DFT results

FeLa2O6Ti (space group P4/mmm, No. 123) | PET-OMat-S (machine-learned potential) | volume: 12.2 Å³ per atom
ordered GaTe0.25Se0.75 (space group P3m1, No. 156) | HSE06@PBE | calculated smallest direct gap: 1.101 eV
AgAlC2Mn6 (space group P4/mmm, No. 123) | PBEsol | density: 7.285 g/cm³ | mean distance to the nearest neighbour: 2.058 Å | lattice constant a: 3.802 Å | lattice constant c: 7.703 Å | mean distance from the Ag site to its 12 nearest neighbours: 2.774 Å
Al2O6PbSn (space group P-3m1, No. 164) | SevenNet-l3i5 (machine-learned potential) | shear modulus (Hill average): 41.60 GPa | Young's modulus (Hill average): 112.5 GPa | elastic constant C11: 161.8 GPa | elastic constant C12: 81.58 GPa | elastic constant C13: 145.3 GPa | elastic constant C33: 219.9 GPa
GaTe, sheet | r2SCAN | electron effective mass: 0.27 electron masses
NbSe3Sn2Te3 (space group P3m1, No. 156), fixed Sn2VSe3Te3 cell | LDA | density of states within about 0.2 eV of the Fermi level: 0.579 states/eV per atom
ordered In0.5Al0.5N (space group P3m1, No. 156), pressurized to 4.5 GPa | PBE | lattice constant a: 3.303 Å | lattice constant c: 5.452 Å | density: 5.475 g/cm³ | mean distance to the nearest neighbour: 1.952 Å | shortest distance from Al to its first shell of neighbours: 1.865 Å | longest distance from Al to its first shell of neighbours: 1.983 Å
ordered Ba0.5Sr0.5ZrO3 (space group Amm2, No. 38) | SevenNet-0 (machine-learned potential) | lowest optical phonon at the zone centre (negative if imaginary): -32.48 cm⁻¹
GeSc2SeTe3 (space group Imm2, No. 44) | PBE | density: 5.283 g/cm³ | mean distance to the nearest neighbour: 2.786 Å | lattice constant a: 5.804 Å | lattice constant b: 5.884 Å | lattice constant c: 11.49 Å | mean distance from the Sc site to its first shell of neighbours: 2.895 Å
MoS2TaTe2 (space group P-6m2, No. 187), +1.6% strain applied along the [0001] axis | LDA | density of states within about 0.2 eV of the Fermi level: 0.619 states/eV per atom | energy relative to the unstrained cell: 0.519 meV/atom | uniaxial stress, positive in tension: 0.792 GPa
GeSe, two-dimensional structure | PBE | ionization energy: 4.53 eV
MoN2Ti (space group P-6m2, No. 187), pressurized to 9 GPa | PBEsol | density of states within about 0.2 eV of the Fermi level: 0.340 states/eV per atom | mean Fermi velocity: 2.088 10⁵ m/s
Cu4S4Ti (space group I-42m, No. 121), pressurized to 5 GPa | MACE-MPA-0 (machine-learned potential) | volume: 16.5 Å³ per atom
ordered AlP0.25As0.75 (space group Pmm2, No. 25) | MACE-MPA-0+D3(BJ) (machine-learned potential) | shear modulus (Hill average): 36.68 GPa | Young's modulus (Hill average): 97.20 GPa | Poisson's ratio (Hill average): 0.325 | Vickers hardness (empirical estimate): 5.539 GPa | longitudinal speed of sound in a polycrystal: 6.427 km/s | transverse speed of sound in a polycrystal: 3.274 km/s
NbO5Ta (space group Pm, No. 6), -1% strain applied along the [001] axis | HSE06@PBE | calculated smallest direct gap: 4.364 eV
Co6MoTa (space group P4/mmm, No. 123), pressurized to 2.5 GPa | PBEsol | lattice constant a: 5.038 Å | lattice constant c: 3.559 Å | density: 11.59 g/cm³ | mean distance to the nearest neighbour: 2.489 Å | shortest distance from Mo to its first shell of neighbours: 2.492 Å | longest distance from Mo to its first shell of neighbours: 2.519 Å
Al2HfO6Pb (space group I-42m, No. 121), pressurized to 10 GPa | PBEsol | change in volume: -4.478 %
ordered CdS0.5Se0.5 (space group P3m1, No. 156), biaxially strained by -3.6% in the (0001) plane | Stillinger-Weber (force field) | energy relative to the unstrained cell: 28.09 meV/atom | mean in-plane stress, positive in tension: -4.952 GPa
ordered Mg0.75Zn0.25O (space group Pm-3m, No. 221), +1.5% [001]/[110] shear strain | GW (G0W0@PBEsol) | calculated smallest direct gap: 5.475 eV
GaAl2B3N6 (space group Cm), +1.5% uniaxial strain along [010] | vdW-DF-C09 | calculated band gap: 1.59 eV
NbReS2Se2 (space group R3m, No. 160), pressurized to 2 GPa | PBE+D3(BJ) | volume: 18.0 Å³ per atom
Fe3Ni5 (space group Pmm2, No. 25) | TPSS | density of states within about 0.2 eV of the Fermi level: 0.952 states/eV per atom | spin polarisation near the Fermi level: -64.94 % | largest spin moment on one atom: 2.721 μB
LuO8ScTa2 (space group P2, No. 3) | PBEsol | electron effective mass: 1.71 electron masses
ZrTi4N5 (space group Immm), +2% biaxial strain in the (001) plane | WC | density of states within about 0.2 eV of the Fermi level: 0.441 states/eV per atom
BeCd2Se3 (space group P3m1, No. 156) | LDA | hole mass (harmonic mean over directions): 0.237 m_e | shear modulus (Hill average): 18.26 GPa | Young's modulus (Hill average): 50.01 GPa | elastic constant C11: 82.96 GPa | elastic constant C12: 45.61 GPa
B1 LaTe | PBEsol | elastic constant C44: 7.75 GPa | Poisson's ratio (Hill average): 0.335
CaHfPd10 (space group P6/mmm, No. 191) | PET-OMat-S (machine-learned potential) | shear modulus (Hill average): 52.13 GPa | Young's modulus (Hill average): 138.5 GPa | elastic constant C11: 210.9 GPa | elastic constant C12: 107.6 GPa | elastic constant C13: 82.17 GPa | elastic constant C33: 242.8 GPa
Ba2O3 (space group I41md, No. 109) | r2SCAN | electron effective mass: 1.37 electron masses
Br3CsCu2 (space group Cmcm, No. 63), pressurized to 1 GPa | LDA | calculated smallest direct gap: 1.523 eV; vs lab value: Br3CsCu2 (Cmcm) at ambient pressure: optical gap 3.89 eV (powder, photoluminescence excitation peak at room temperature)
GeN4Si2 (space group Cc, No. 9), biaxially strained by +1% in the (001) plane | PBEsol | longest distance from Ge to its first shell of neighbours: 1.867 Å | strain normal to the (001) plane: -0.626 %
As3BiGaIn3 (space group Amm2, No. 38) | r2SCAN+D4 | bulk modulus: 53 GPa
MoSSe (space group P-3m1) | LDA | calculated band gap: 0.48 eV; vs lab value: MoSSe (P3m1): optical gap 1.68 eV (film, 1 layer, photoluminescence)